Computed values

Calculations on K2Mo3O10 in C2/c with revPBE+D3 yield a total (electronic + ionic) dielectric constant of 9. Experiment gives K2Mo3O10 (C2/c) a static permittivity of 5.6 (ceramic, microwave frequency, sintered at 520 °C).
With HLE17, we obtain for hexagonal CaO11Ta4 in P6322 (on the r2SCAN structure) a calculated minimum direct band gap of 3.79 eV. In the lab, it shows a band gap of 4.5 eV (optical transmission).
Calculations on Y-124 (Ba2Cu4O8Y) with r2SCANh yield a compression modulus of 118 GPa. Experimentally, Ba2Cu4O8Y (Cmmm) has a bulk modulus of 108.4 GPa (powder, synchrotron X-ray diffraction in helium at room temperature).
Calculations on orthorhombic Nd2Te3 in Pnma with SCAN yield an enthalpy of formation of -1.6 eV atom⁻¹. In the lab, Nd2Te3 (phase not stated) shows a formation enthalpy of -190 kcal/mol (298 K).
Calculations on YAB (Al3B4O12Y) in R32 with revPBE yield a c33 of 241 GPa, a c44 of 63.7 GPa and a c66 of 93.6 GPa. Experimentally, it has a C33 of 270.9 GPa (295 K, ultrasonic pulse-echo) and a C44 of 74.9 GPa (295 K, ultrasonic pulse-echo).
Calculations on L12 PdCu3 in Pm-3m with BEEF-vdW, with its ensemble's spread yield an enthalpy of formation of -0.1 eV atom⁻¹.
Calculations on Sr3Cu2Sc2O5S2 in I4/mmm (on the r2SCAN structure) with LC-ωPBE yield a calculated band-gap energy of 8.1 eV. Experimentally, it has a band gap of 3.1 eV.
With B3LYP, we obtain for antifluorite Mg2Ge in Fm-3m a Debye characteristic temperature of 456 K. As measured, it has a Debye temperature of 488 K.
Calculations on TiFe in Pm-3m with r2SCAN meta-GGA yield an a of 2.937 Å. Measurements on it find a = 2.976 Å (superlattice lines not definitely detectable, X-ray diffraction).
With HSE06+D3, we obtain for monoclinic WO2 in P21/c an atomic volume of 11 Å³/atom. When WO2 (P21/c) is measured, the volume is 11.09 Å³/atom (diffraction).
Calculations on T′-Nd2CuO4 in I4/mmm (on the r2SCAN+D3 structure) with HSE06 hybrid DFT (remark: on the structure from r²SCAN+D3) yield an ε_∞ of 4.72.
Calculations on rock-salt LaTe in Fm-3m with r2SCAN+D4 yield a G_iso of 23.7 GPa, a Young's modulus of a randomly oriented polycrystal of 62.9 GPa, a Poisson's ratio of a randomly oriented polycrystal of 0.324, a c11 of 151 GPa, a c12 of 14.1 GPa and a c13 of 14.1 GPa.
With HSE06+D3, we obtain for AgCl6Cs2In double perovskite in Fm-3m a calculated minimum direct band gap of 2.47 eV.
Calculations on alpha-Bi2O5Se with HSEsol yield a calculated minimum direct band gap of 4.20 eV.
Calculations on aragonite CCaO3 (on the r2SCAN structure) with HSE06 hybrid DFT (remark: on the structure from r²SCAN, of the electrons alone, at long wavelengths) yield a refractive index (RI) of 1.63 and a birefringence Δn of 0.150. In the lab, it shows a refractive index of 1.633 (aragonite, single crystal, at 589 nm, mean of the principal indices) and a size of the birefringence of 0.155 (aragonite, at 589 nm, biaxial, gamma minus alpha).
Calculations on RbAuI3 in C2/m with vdW-DF2 yield an a of 13.369 Å, a lattice constant b of 8.142 Å, a unit-cell parameter c of 9.379 Å and a crystallographic angle β of 116.27 degrees. In the lab, it shows a = 13.447, b = 7.873, c = 8.767 Å (single crystal, 200 K, single-crystal X-ray diffraction, on the paper's own axes).
With RPBE, we obtain for orthorhombic FeO3Y an a of 5.688 Å, a lattice constant b of 7.750 Å and a unit-cell parameter c of 5.337 Å. Experimentally, FeO3Y (Pnma) has a = 5.282, b = 5.595, c = 7.605 Å (orthorhombic perovskite, Pbnm setting, on the paper's own axes).
Calculations on perovskite CoF3Rb (on the r2SCAN+U structure) with HSE06 hybrid DFT (remark: on the structure from r²SCAN+U, of the electrons alone, at long wavelengths) yield a refractive index (RI) of 1.54 and a birefringence Δn of 0.000. Experiment gives CoF3Rb (Pm-3m) a refractive index of 1.511 (at 589 nm).
With revPBE+D3, we obtain for rock-salt CaSe in Fm-3m an ε_∞ of 5.68. In experiments on CaSe (Fm-3m), the electronic permittivity is 5.1 (rock-salt).
Calculations on C40 Si2V in P6422 with r2SCANh yield a spin magnetic moment μ_S on the vanadium atom of 0.41 Bohr magnetons.
With r2SCANh, we obtain for Heusler Ni2SnTi a net spin moment of 0.0 μB per atom.
Calculations on tetragonal F2HK with r2SCAN meta-GGA yield an atomic volume of 13 Å³/atom. When it is measured, the volume is 13.68 Å³/atom (diffraction).
Calculations on monoclinic NaSb in P21/c with HSE06+D3 yield an a of 6.567 Å, a lattice constant b of 6.152 Å, a unit-cell parameter c of 12.001 Å and a crystallographic angle β of 117.47 degrees. Measurements on NaSb (P21/c) find a = 6.8, b = 6.34, c = 12.48 Å (experimental cell quoted from Crystal Structures 1, on the paper's own axes).
With DFT (PBE), we obtain for perovskite GdMnO3 an enthalpy of formation of -2.6 eV atom⁻¹.
With MS2, we obtain for CdCr2S4 thiospinel an atomic volume of 19 Å³/atom. As measured, it has a volume of 19.05 Å³/atom (diffraction).
Calculations on cubic CdS4Tm2 in Fd-3m with r2SCAN+rVV10 yield an a of 11.067 Å. In the lab, it shows a = 11.1 Å (spinel).
With HSEsol, we obtain for cubic KNbO3 a compression modulus of 213 GPa. Experimentally, KNbO3 (Amm2) has a bulk modulus of 142 GPa (high-pressure X-ray diffraction).
Calculations on orthorhombic EuGa2Se4 in Fddd with rVV10 yield an a of 13.015 Å, a lattice constant b of 21.478 Å and a unit-cell parameter c of 21.587 Å. When it is measured, a = 12.736, b = 21.336, c = 21.579 Å (diffraction, on the paper's own axes).
Calculations on epsilon-FeSi with vdW-DF-cx (remark: without LO-TO splitting) yield an ω_max(Γ) of 477 cm⁻¹. When it is measured, the highest zone-centre phonon is 466 cm⁻¹ (cubic, single crystal, 20 K, infrared reflectivity with Kramers-Kronig analysis).
With B3LYP, we obtain for olivine-type Cd2GeO4 an atomic volume of 14 Å³/atom. In the lab, it shows a volume of 13.54 Å³/atom (diffraction).
Calculations on Li2Mo2O5(SeO3)2 in Pmn21 with r2SCANh yield a calculated band-gap energy of 3.5 eV.
Calculations on monoclinic MnO4W in P2/c with r2SCAN+U, with HSE06's ε∞ yield a total (electronic + ionic) dielectric constant of 15. When it is measured, the static permittivity is 19.3 (298 K, component 11, at 5 to 500 kHz).